Task: estimate the EV93 result for the (100) surface of MgHg2Se3 (space group Imm2) (4.3 Å film).
Answer: calculated band gap 1.82 eV

Task: estimate the HSE06 result for the NbPtGe(001) surface (space group Pnma) (11.2 Å slab).
Answer: calculated band gap 0.00 eV
When bulk NbPtGe (Pnma) is measured, the band gap is 0 eV (metallic, no gap).